Computed values

GFN1-xTB (tight binding) gives a sheet of MoSe2 (biaxially strained in plane by +1.5%) a calculated electronic band gap of 0.0 eV.

HSE06@PBE gives monoclinic LaNbO4 (biaxial ε_∥ = +3%, (001) plane) a calculated electronic band gap of 6.0 eV. In the lab, unstrained LaNbO4 (monoclinic fergusonite, C2/c) shows a band gap of 4.35 eV (powder, UV-vis diffuse reflectance).